First-principles data

rocksalt GeS, at 15 gigapascals
functional: DFT-LDA
remark: without LO-TO splitting
highest Γ-point phonon frequency: 81 cm-1

W2SeTe3 (P3m1)
functional: rVV10
remark: without LO-TO splitting
highest Γ-point phonon frequency: 258 cm-1

CuAlTe$_{2}$ (copper aluminum telluride) (P3m1)
functional: SevenNet-0 (machine-learned potential)
remark: without LO-TO splitting
highest Γ-point phonon frequency: 346 cm-1

ordered GaSe$_{0.5}$S$_{0.5}$ (P$\bar{6}$m2)
functional: PET-OMAD-S+D3(BJ) (machine-learned potential)
remark: without LO-TO splitting
highest Γ-point phonon frequency: 348 cm-1
observed: GaSe0.5S0.5 (alloy, layered hexagonal, P63/mmc): highest zone-centre phonon = 340 cm⁻¹ (Raman spectroscopy)

ordered In$_{0.5}$Ga$_{0.5}$Te (I4/mcm), biaxially strained by +1.2% in the (001) plane
functional: CHGNet 0.3.0 (machine-learned potential)
remark: without LO-TO splitting
highest Γ-point phonon frequency: 155 cm-1

WMoMnB2 (Cmmm)
functional: SevenNet-l3i5 (machine-learned potential)
remark: without LO-TO splitting
highest Γ-point phonon frequency: 568 cm-1

MoWS4 (P-6m2), -1% biaxial strain in the (0001) plane
functional: PBE+D3(BJ)
remark: without LO-TO splitting
highest Γ-point phonon frequency: 471 cm-1

α-NiS (P63/mmc), +1.2% biaxial strain in the (11-20) plane
functional: PET-OMat-S (machine-learned potential)
remark: without LO-TO splitting
highest Γ-point phonon frequency: 265 cm-1
observed: unstrained NiS (R3m): highest zone-centre phonon = 370 cm⁻¹ (Raman)

ScAlO$_{3}$ (scandium aluminum oxide) (R32)
functional: r²SCAN
remark: without LO-TO splitting
highest Γ-point phonon frequency: 695 cm-1

WMoSe4, sheet, -1% biaxial strain in its plane
functional: PET-MAD-S 1.6 (machine-learned potential)
remark: without LO-TO splitting
highest Γ-point phonon frequency: 341 cm-1

NaNCO (R3m), uniaxial strain ε = +2.4% along [0001]
functional: DFT-LDA
remark: without LO-TO splitting
highest Γ-point phonon frequency: 2282 cm-1

MgGeN$_{2}$ (P3m1)
functional: PET-MAD-S 1.6 (machine-learned potential)
remark: without LO-TO splitting
highest Γ-point phonon frequency: 851 cm-1